DFT results

Within HSE06, Ge5Si (I-4m2) (+0.8% biaxial strain in the (001) plane) is found to have a calculated minimum direct band gap of 0.978 eV, an elastic strain energy of 0.674 meV atom⁻¹ and an average in-plane stress (tensile positive) of 1.119 GPa.

BaSnS3 (C2/m) was studied in HSE06 (remark: doubtful), where its reciprocal of the direction-averaged inverse hole effective mass equals 0.618 m_e.

Within r2SCAN, VRh3 (Pm-3m) (-2.4% uniaxial strain along [001]) is found to have a min. optical phonon freq. at Γ (imag. as negative) of 127.6 cm⁻¹.

Within vdW-DF-C09, Zn4HgTe5 (R3m) (uniaxial strain ε = +3% along [1-100]) is found to have a volume per atom of 29 A^3/atom.

Hg2SnSiBi4 (I-4) was studied in WC, where its DOS within ~0.2 eV of EF equals 0.185 states/eV per atom.

Within PBEsol, NbTl3O4 (Imm2) (under 6 GPa pressure) (remark: without LO-TO splitting) is found to have an ω_max(Γ) of 846 cm⁻¹.

Within r2SCAN, Ag3PoF (Pm-3m) (remark: doubtful) is found to have a volume per atom of 21 A^3/atom.

Within PBEsol, Mg3ZnSe4 (R-3m) (remark: without LO-TO splitting) is found to have an ω_max(Γ) of 326 cm⁻¹.

CdRbAs (P4/nmm) was studied in PBEsol+D3 (remark: doubtful: it includes the strain energy of another functional's geometry), where its enthalpy of formation equals -0.4 eV per atom.

Cs2MnCl5Br (I4mm) was studied in HSE06, where its lattice parameter along the a axis equals 7.503 Å, its lattice constant c equals 10.40 Å, its density equals 3.279 g cm⁻³ and its average distance from each atom to its closest neighbor equals 2.626 Å.

Zn2HgCdSe4 (Cm) (uniaxial strain ε = +2% along [100]) was studied in HSE06, where its longest Cd–X distance (X = first-shell neighbor) equals 2.653 Å and its average strain perpendicular to the loading direction equals -0.641 %.

Within PBEsol, ScGe2NbO8 (I-4m2) is found to have a static relative permittivity of 19.

ZnCaF5 (C2/c) was studied in PBEsol (remark: without LO-TO splitting), where its ω_max(Γ) equals 555 cm⁻¹.

Within PBEsol, SnPb2SrO (P4/mmm) is found to have a DOS within ~0.4 eV of EF of 0.256 states/eV per atom, a Voigt–Reuss–Hill shear modulus of 31.11 GPa, a Young's modulus E in the Hill approximation of 79.07 GPa, a highest Γ-point phonon frequency of the simulation cell of 338.1 cm⁻¹, a Poisson's ratio (Hill) of 0.271 and a polycrystalline longitudinal elastic wave velocity vl of 3.419 km s⁻¹.

Within r2SCAN, Zn2PdLaCa (Imm2) ((100) in-plane biaxial strain of +2.4%) is found to have a calculated electronic band gap of 0.0 eV.

In2Sc3YN6 (P3m1) ((10-10) in-plane biaxial strain of +4.5%) was studied in HISS, where its volume per atom equals 13 A^3/atom.

Within LDA, NiO (nickel oxide) (R-3m) (uniaxial strain ε = -2.25% along [11-20]) is found to have a volume per atom of 8 A^3/atom. In experiments on unstrained NiO (Fm-3m), the volume is 9.11 Å³/atom (diffraction).

δ-SnAu (P63/mmc) was studied in PBEsol+SOC, where its DOS within ~0.2 eV of EF equals 0.336 states/eV per atom and its mean Fermi speed equals 10.93 10⁵ m/s.

Sn2Hg4Se5Te (P3m1) was studied in MS2, where its DOS within ~0.4 eV of EF equals 0.175 states/eV per atom.

LuSeF (P-6m2) was studied in r2SCAN, where its one-third of the trace of the high-frequency dielectric tensor equals 6.024, its static refractive index n(0) averaged over directions equals 2.454 and its double refraction (ne − no) equals 0.046.

Within PBEsol, RuVNbC (P-6m2) is found to have a DOS within ~0.2 eV of EF of 0.711 states/eV per atom, a Voigt–Reuss–Hill shear modulus of 80.24 GPa, a Young's modulus E in the Hill approximation of 218.5 GPa, a C11 of 400.2 GPa, a C12 of 203.2 GPa and a C13 of 169.4 GPa.

Ti2P2TeSe (Imm2) was studied in MS2 (remark: doubtful: it includes the strain energy of another functional's geometry), where its enthalpy of formation equals -0.9 eV per atom.

Ru2TaZr (Fm-3m) was studied in MACE-MPA-0 (machine-learned potential), where its volume per atom equals 17 A^3/atom.

Mo2N (dimolybdenum nitride) (Pmmn) was studied in r2SCAN, where its DOS within ~0.2 eV of EF equals 0.349 states/eV per atom, its direction-averaged ωp equals 4.335 eV and its direction-averaged resistivity scaling figure of merit (ρ0λ) equals 13.86 10⁻¹⁶ Ω m².